DFT results

formula  space group  case  theory  computed E_gap [eV]  lab value
Hf2ZrTiO8  Pm  -2.4% biaxial strain in the (001) plane  PBEsol  2.99  -
ScInAlN3  Imm2  +2.4% uniaxial strain along [001], other dimensions held  PBEsol  1.72  -
ordered Sn0.5Ge0.25Si0.25O2  No. 65  -  GW (G₀W₀@PBE)  3.21  -
lanthanum yttrium oxide (LaY3O6)  No. 8  +1.6% uniaxial strain along [001]  HSE06@PBE  5.84  -
calcium magnesium fluoride (CaMgF4)  No. 123  +1% biaxial strain in the (100) plane  WC  6.01  -
magnesium zirconium oxide (Mg3Zr2O7)  No. 139  -  PBEsol  0.77  -
lanthanum yttrium aluminum oxide (LaYAl2O6)  No. 155  +1.2% biaxial strain in the (0001) plane  HSE06@PBE  6.70  -
BiSb  P2/c  +1% biaxial strain in the (001) plane  AM05  0.00  -
VSi2  I4/mmm  -  optB86b-vdW  0.00  VSi2 (P6222): band gap = 0 eV (a metal, no gap)
ordered Ge0.2Si0.8C  No. 160  at 10 GPa  SCAN  0.00  -
B2 AgZn  -  +0.75% shear strain between [001] and [110]  LDA+SOC  0.00  unstrained AgZn (phase not stated): band gap = 0 eV (metallic, no gap)
cesium silver indium arsenide (CsAg2In2As3)  No. 115  -0.75% biaxial strain in the (001) plane  PW91  0.00  -
ordered InP0.4As0.6  No. 160  -  HSEsol  0.65  InP0.4As0.6 (alloy, F-43m): band gap = 0.79 eV (film, 77 K, photoluminescence)
lithium fluoride (LiF)  No. 225  -  HSE06@PBE  11.41  band gap = 14.2 eV
3R-MoS2  R3m  -1% biaxial strain in the (0001) plane  non-SCC DFTB+LJ (tight binding)  2.08  -
Rh2O3(II)-type indium(III) oxide  -  +1% biaxial strain in the (001) plane  r²SCAN  1.48  unstrained In2O3 (cubic, Ia-3): band gap = 2.8 eV (direct)